DFT results

We ran PBE+D3(BJ) on an isolated sheet of InGa₅Te₅Se (Cm, #8) (1 layer) and found that its formation energy is -0.26 eV/atom.
We ran r2SCAN on ordered Si₀.₅Ge₀.₅ (P6̄m2, #187) and found that its formation energy is 0.02 eV/atom.
We ran MS2 on Ag substituting for Si (site 2 of 2) in SnSi3O8 (Cmmm) (1 in 6) (remark: doubtful: the moment doesn't fit the electron count, so bands are partly filled on this k-mesh) and found that its net spin moment of the cell is 0.500 μB and its largest spin moment on one atom is 0.172 μB.
When 3R-molybdenum(IV) sulfide (R3m, #160) is calculated with RPBE, the calculated band gap is 0.80 eV.
When Li₂RhPtGa₄ (R3̄m, #166) (under +2% of biaxial strain in the (0001) plane ({111} on the underlying cubic axes)) is calculated with PBE, the density of states within about 0.4 eV of the Fermi level is 0.326 states/eV per atom.
When ordered In₀.₇₅Ga₀.₂₅Sb₀.₇₅P₀.₂₅ (Pm, #6) is calculated with PBEsol, the longitudinal speed of sound in a polycrystal is 3.768 km/s, the transverse speed of sound in a polycrystal is 2.011 km/s and the elastic Debye temperature is 213.7 K.
When a Mg₃Lu(111) slab (Pm3̄m, #221) (5.2 Å film) is calculated with PET-OMat-S (machine-learned potential), the surface energy is 0.74 J/m2.
We ran PBE+D3(BJ) on an isolated sheet of MnS₂ (manganese disulfide) (P1̄, #2) (2 layers) (remark: doubtful) and found that its cleavage energy is 0.47 J/m2.
When Zr_La in LaBi₂ (Cmce, #64) (1 in 8) is calculated with PBEsol, the density of states within about 0.4 eV of the Fermi level is 0.414 states/eV per atom.
When N_S (site 2 of 2) in MoSeS (molybdenum sulfide selenide) (P3̄m1, #164) (1 in 12) is calculated with vdW-DF-cx (remark: doubtful), the net spin moment of the cell is 0.137 μB and the largest spin moment on one atom is 0.035 μB.
When BaPdF₄ (I4/mcm, #140) is calculated with HSE06@PBE, the calculated gap between filled and empty levels is 3.438 eV.
When a Cu₄OSe(110) slab (P4̄3m, #215) (9.9 Å film) is calculated with HSE06, the electron affinity is 5.19 eV.
When Ti₄C₃N (Pm3̄m, #221) is calculated with r²SCAN+rVV10, the formation energy is -1.34 eV/atom.
We ran PBEsol on ordered Sn₀.₂₅Si₀.₂₅Ge₀.₅ (R3m, #160) (remark: doubtful) and found that its density of states within about 0.2 eV of the Fermi level is 0.056 states/eV per atom.
When the (110) surface of zinc-blende InP (F-43m) (12.5 Å film) is calculated with PBE+D3(BJ), the electron affinity is 4.06 eV. In experiments on it, the electron affinity is 4.4 eV ((110) face, derived from the photoelectric threshold).
When WNbSeSTe2 (P3m1) is calculated with rVV10, the volume is 24.0 Å³/atom.